Simulation summary

crystal	symmetry	case	functional	remark	result	observed
RhPt2Zn	R-3m	-	r2SCAN+D3(BJ)	doubtful: it includes the strain energy of another functional's geometry	E_form -0.2 eV atom⁻¹	-
Li2FeBr4	Cmmm	Cr substituting for Fe, 1 in 4	MACE-MPA-0 (machine-learned potential)	-	substitution energy E_sub -0.8 eV	-
UCu2Si2	I4/mmm	La substituting for U, 1 in 5	rVV10	-	D(E) averaged from about 0.4 eV below to about 0.4 eV above E_F 0.884 states/eV per atom; spin polarization near the Fermi level 65.20 %; total magnetization of the cell 9.819 μB; largest single-site spin moment (m_max) 2.126 μB	-
Zr6C2NSe3	C2/m	P substituting for Se (site 1 of 2), 1 in 9	MACE-MPA-0 (machine-learned potential)	-	substitution energy E_sub 0.3 eV	-
ScIn3GaN5 (scandium indium gallium nitride)	Imm2, No. 44	In-site Ge (site 1 of 3), 1 in 15	AM05	doubtful: it includes the strain energy of another functional's geometry	substitution energy E_sub -0.5 eV	-
GaAl2PSb2	Cm	(010) surface, 4.2 Å film	r2SCAN+D3(BJ)-ATM	-	CBM depth below vacuum 3.7 eV	-
Ge2SbSe3	P-1	-	r2SCAN+rVV10	-	D(E) averaged from about 0.4 eV below to about 0.4 eV above E_F 0.200 states/eV per atom	-
C15 TiCo2	-	Co-site Sc, 1 in 16	TASK	-	D(E) averaged from about 0.4 eV below to about 0.4 eV above E_F 1.283 states/eV per atom	-
Sr6TeSe2I6	C2/m, No. 12	-	HSE06+D3	-	V/N 41 A^3/atom	-
Li4WO5	P-1	Pb substituting for Li (site 2 of 5), 1 in 16	HSE	-	calculated widest gap in the density of states around E_F 3.406 eV; calculated energy gap between occupied and unoccupied states 0.000 eV; total magnetization of the cell 1 μB; largest single-site spin moment (m_max) 0.144 μB	undoped Li4WO5 (P-1): optical gap 4.12 eV (powder, absorption onset in UV-Vis diffuse reflectance)
Ag3SnSe3 (silver tin selenide)	R-3, No. 148	Sn-site Ge, 1 in 4	r2SCAN+SOC	doubtful: it includes the strain energy of another functional's geometry	substitution energy E_sub 0.6 eV	-
Cu3PSe4	P-43m, No. 215	neutral Se monovacancy, 32-atom cell	r²SCAN	-	mean outward NN displacement Δr around the defect 0.421 Å; greatest distance moved by any host atom 0.612 Å	-
Mg3MnN3	Cmcm	P substituting for N (6-fold site), 1 in 12	GGA-PBEsol	doubtful: it relaxed to a cell whose proportions differ from the given one's by over 8%	total magnetization of the cell 0.000 μB; largest single-site spin moment (m_max) 1.527 μB	-
Y2Sc5InN8 (yttrium scandium indium nitride)	C2/m, No. 12	neutral N monovacancy (next to 3 Sc and 3 Y), 32-atom cell	GGA-PBEsol	-	calculated widest gap in the density of states around E_F 0.714 eV; calculated energy gap between occupied and unoccupied states 0.000 eV	-
Cr3Si-type Ta3Pt	-	Pt-site Al, 1 in 8	GGA-PBEsol	-	D(E) averaged from about 0.4 eV below to about 0.4 eV above E_F 0.867 states/eV per atom	-
RuAgCuO4 (ruthenium silver copper oxide)	Imma, No. 74	-	GGA-PBEsol	-	D(E) averaged from about 0.4 eV below to about 0.4 eV above E_F 0.607 states/eV per atom; spin polarization near the Fermi level -1.45 %; largest single-site spin moment (m_max) 0.554 μB	-
PdAgS4 (palladium silver sulfide)	P2/c, No. 13	(010) surface, 7.7 Å film	HISS	-	calculated bandgap 0.0 eV	-
intermetallic Sr2Pt3Ga4Sn	P-4m2, No. 115	-	r²SCAN	-	lattice parameter a 4.364 Å; lattice constant c 10.85 Å	-
Sr4Cr3O10 (strontium chromium oxide)	I4/mmm, No. 139	-	HSE	not the ground state	largest single-site spin moment (m_max) 1.812 μB	-
Mo2Ga2C	P63/mmc	Sn substituting for Ga, 1 in 16	HSE	-	D(E) averaged from about 0.4 eV below to about 0.4 eV above E_F 0.292 states/eV per atom	-
Rh3S8 (rhodium sulfide)	R-3, No. 148	-	r²SCAN	-	D(E) averaged from about 0.4 eV below to about 0.4 eV above E_F 0.340 states/eV per atom	-
Mn2As (manganese arsenide)	-	(110) slab, about 8 Å thick, with Co for the outermost Mn	GGA-PBEsol	doubtful	net magnetic moment μ 0.6 Bohr magnetons per atom	-
In12Se3S	R-3m, No. 166	-	PET-OMat-S (machine-learned potential)	-	ΔH_mix relative to In3Se (R-3m) and In3S (R-3m) 3.157 meV/atom	-
Al5P3Sb2	Imm2, No. 44	-	HSE	-	calculated bandgap 1.3 eV	-
Ta6Nb2CN3	P2/m, No. 10	-	OFR2	-	D(E) averaged from about 0.4 eV below to about 0.4 eV above E_F 0.409 states/eV per atom	-
intermetallic Mg5Ga2	C2/c, No. 15	(001) surface, 6.8 Å film	GGA-PBEsol	-	work function φ 3.9 eV	-
intermetallic CrPt3	P63/mmc, No. 194	(0001) surface, 4.5 Å film	r2SCAN+rVV10	-	D(E) averaged from about 0.2 eV below to about 0.2 eV above E_F 1.519 states/eV per atom; spin polarization near the Fermi level 36.17 %; largest single-site spin moment (m_max) 3.518 μB	-
Cd2Hg3S2Se3	Cm, No. 8	-	r²SCAN	-	mass density 6.709 g/cm3; average nearest-neighbour interatomic distance 2.599 Å; lattice parameter a 14.23 Å; unit-cell edge length b 4.296 Å; lattice constant c 10.50 Å; interaxial angle β in the conventional cell 119.6 degrees	-
Ag2HfCl6 (silver hafnium chloride)	-	neutral Cl monovacancy in a sheet, 36-atom cell	HSE12	-	calculated widest gap in the density of states around E_F 2.357 eV; calculated energy gap between occupied and unoccupied states 1.567 eV; total magnetization of the cell 1 μB; largest single-site spin moment (m_max) 0.234 μB	-
IrInO4 (iridium indium oxide)	P2/c, No. 13	-	SCAN+rVV10	-	D(E) averaged from about 0.4 eV below to about 0.4 eV above E_F 0.683 states/eV per atom	-
Cs2ZrO3	Cmcm	Ti substituting for Zr, 1 in 6	GGA-PBEsol	-	substitution energy E_sub 0.4 eV	-
chalcopyrite BeGeAs2	-	-	DFT-LDA	doubtful: it includes the strain energy of another functional's geometry	E_form -0.2 eV atom⁻¹	-